triclinic Nb₃O₁₀V (P1); LDA+U (remark: doubtful: it includes the strain energy of another functional's geometry); energy of mixing from Nb2O5 and V2O5 in the C2/m structure: 14.72 meV/atom
monoclinic GeSi₂Sn₂ (C2/m), arsenic atom occupying a germanium lattice site, 1 out of 6; r²SCAN; substitution energy: 0.3 eV
AlCrMgO₄ spinel (Imma); rigid-ion Morse (force field); bulk modulus: 205 GPa
triclinic HKSe₃ (P1̄); r²SCAN; volume: 29 Å³/atom
rhombohedral CMn₂Zn (R3̄m), (112̄0) face, 4.2 Å thick; GGA-PBEsol; work function: 4.2 eV
HfSn2S2Se4 (C2/m), sheet, 2 layers; HSE06+D3; electron affinity: 5.4 eV
cubic CaH₆MgRu (F4̄3m), iron atom occupying a ruthenium lattice site, 1 out of 4; HSE; substitution energy: 1.6 eV
cubic BNi₂ (Fm3̄m), (311) face, 8.7 Å thick; OFR2; density of states within about 0.2 eV of the Fermi level: 0.431 states/eV per atom
orthorhombic GeMn₂Rh₃ (Cmmm), (010) face, 6.4 Å thick; r²SCAN; surface energy: 1.7 J/m2
monoclinic MgO₇SSn₂Zn₃ (Cm), closely spaced dopants; HSE (remark: doubtful: the reference from which the result counts may be unsound); interaction energy of the pair (negative for attraction): -0.173 eV
rhombohedral IrSnSrZn (R3m), (112̄0) face, 6.6 Å thick; r²SCAN; density of states within about 0.2 eV of the Fermi level: 0.477 states/eV per atom
trigonal F₆MgZn₂ (P3̄1m), (101̄0) face, 13.3 Å thick; HSEsol; ionization energy: 9.3 eV
orthorhombic AgCs₂NbS₄ (Fddd), (010) face, 17.6 Å thick; HSE; ionization energy: 5.3 eV
B2 FK, bromine atom occupying a fluorine lattice site, 1 out of 16; DD-r²SCANH; calculated widest gap near the Fermi level: 10.18 eV; calculated gap between filled and empty levels: 10.18 eV; vs expt.: undoped FK (rock-salt, Fm-3m): band gap = 11.0 eV (approximate)
orthorhombic AgW₅ (Cmmm), (010) face, 13.9 Å thick; mBEEF; calculated band gap: 0.0 eV
LiTaF6 (R-3), Zn substituting for Li, 1 in 4; GGA-PBEsol; net spin moment of the cell: 1 μB; largest spin moment on one atom: 0.247 μB
rhombohedral Cl₆Li₂RbY (R3̄), neutral chlorine self-interstitial, 40-atom simulation cell; HSE; calculated widest gap near the Fermi level: 4.123 eV; calculated gap between filled and empty levels: 2.303 eV; net spin moment of the cell: 1 μB; largest spin moment on one atom: 0.479 μB
Pd3B (Pnma), Au substituting for Pd (14-fold site), 1 in 24; HSE; density of states within about 0.4 eV of the Fermi level: 0.277 states/eV per atom
Hg2Zn3SeTe4 (R3m), (11-20) surface, 4.4 Å film; r²SCAN; surface energy: 0.2 J/m2
tetragonal Hf₄N₄Nb (I4/m); HSEsol; calculated band gap: 0.0 eV
L12 Fe₃Ga; r²SCAN; lattice constant a: 3.642 Å; vs expt.: a = 3.701 Å (diffraction)
tetragonal AgNbPd₁₄ (P4/mmm); vdW-DF2; density of states within about 0.4 eV of the Fermi level: 1.058 states/eV per atom
monoclinic As₄Ga₄In₃P₃ (Cm), silicon atom occupying a phosphorus lattice site (site 2 of 3), 1 out of 9; r²SCAN+D4+SOC (remark: doubtful); substitution energy: 1.9 eV
AlB5N6 (P3m1), Ga substituting for B (site 5 of 5), 5% Ga; HSE; calculated widest gap near the Fermi level: 4.382 eV; calculated gap between filled and empty levels: 4.382 eV
D022 Pd₃Ta (I4/mmm); MS-PBEl; density of states within about 0.4 eV of the Fermi level: 0.377 states/eV per atom
monoclinic NO₄Sc₆ (C2); OFR2; formation energy: -2.6 eV/atom
monoclinic Al₅As₆Ga₃Sb₂ (Cm), tellurium atom occupying an antimony lattice site (next to 3 Al and 1 Ga), 1 out of 6; GAM; calculated gap between filled and empty levels: 0.000 eV
tetragonal Co₃TaTi₂ (P4/mmm); GGA-PBEsol; bulk modulus: 216 GPa
monoclinic Ge₂La₃Pt₄ (C2/m), (010) face, 4.3 Å thick; r²SCAN; density of states within about 0.2 eV of the Fermi level: 0.645 states/eV per atom
tetragonal CaO₄W (I4₁/amd); r²SCAN; volume: 15 Å³/atom; vs expt.: CaO4W (I41/a): volume = 13.03 Å³/atom (diffraction)
orthorhombic CuF₃Na (Pnma), (100) face, 5.6 Å thick; r²SCAN; largest spin moment on one atom: 0.771 μB
monoclinic Ca₃Cl₄S₂Sr (Pm); HSE06+D3(BJ); formation energy: -2.6 eV/atom